HfSnO4 (space group Cmmm) (-1.2% uniaxial strain along [100]) was studied in DFT-PBEsol (remark: without LO-TO splitting), where its top zone-centre optical mode equals 773 1/cm. Within DFT-PBEsol, rhombohedral Hf5CN4 (space group R-3m, rhombohedral) is found to have a density of states within about 0.2 eV of the Fermi energy of 0.306 states/eV per atom. Within DFT-PBEsol, a nanosheet of hafnium trisulphide is found to have an E_vac − E_VBM of 5.9 eV. orthorhombic Nb2S5 (space group Pbam, orthorhombic) was studied in DFT-PBEsol, where its cell volume per atom equals 26 A^3/atom. rhombohedral ZnMgO2 (space group R-3m, rhombohedral) was studied in HSE06@PBE, where its calculated smallest direct gap equals 4.538 eV. Measurements on ZnMgO2 (alloy, P63mc) find a band gap of 4.5 eV (film). orthorhombic SnZnCdO4 (space group Pmma, orthorhombic) was studied in vdW-DF-cx (remark: doubtful), where its hole effective mass (harmonic mean over directions) equals 3.158 mₑ. hexagonal Co3Nb3Ge2Si (space group P-62m, hexagonal) ((10-10) plane strained biaxially by -3%, remaining dimensions unchanged) was studied in PET-OMat-S (machine-learned potential), where its strain energy equals 37.26 meV/atom and its average in-plane stress (σxx + σyy)/2 (tensile > 0) equals -15.12 GPa. Within DFT-PBEsol, 4H-zinc monosulfide is found to have a cell volume per atom of 19 A^3/atom. As measured, it has a volume of 19.81 Å³/atom (4-layer polytype, diffraction). Within vdW-DF, 4H-carborundum (at p = 5 GPa) is found to have a calculated bandgap of 2.5 eV. Experiment gives SiC (4H polytype, P63mc) at ambient pressure a band gap of 3.26 eV. LiMnGeO4 (space group P21/m) was studied in DFT-r2SCAN, where its net spin moment equals 0.0 Bohr magnetons per atom. WMo3N4 (space group P-3m1) was studied in DFT-PBEsol, where its density of states within about 0.2 eV of the Fermi energy equals 0.361 states/eV per atom. Hf2Zr5N7 (space group R-3m) (-0.75% biaxial strain in the (0001) plane) was studied in DFT (LDA), where its density of states within about 0.4 eV of the Fermi energy equals 0.319 states/eV per atom.